## Ba₅CdTa₃₆O₉₆ (C2)
r²SCAN results
cell volume per atom: 13.0 Å³ per atom

## Ti (P4₁32), non-spin-polarized
r²SCAN results
cell volume per atom: 17.4 Å³ per atom
expt.: Ti (P63/mmc): volume 17.64 Å³/atom (diffraction)

## Hf₅NiSb₃ (P6₃/mcm)
GGA-PBEsol results
cell volume per atom: 19.5 Å³ per atom

## Tl₁₆Hg₇RuTe₁₆ (P1)
r²SCAN+rVV10 results
cell volume per atom: 33.2 Å³ per atom

## Mg₃₂Rh₃₁PbSi₃₂ (Cm)
r²SCAN results
cell volume per atom: 15.5 Å³ per atom

## CuZn2InSe4 (I-4)
r²SCAN+rVV10 results
cell volume per atom: 23.3 Å³ per atom

## Ga₂Hf₅N₃ (R3̄m)
GGA-PBEsol results
cell volume per atom: 14.4 Å³ per atom

## CuZn(OH)₃Cl (P2₁/m)
r²SCAN+U+rVV10 results
cell volume per atom: 10.8 Å³ per atom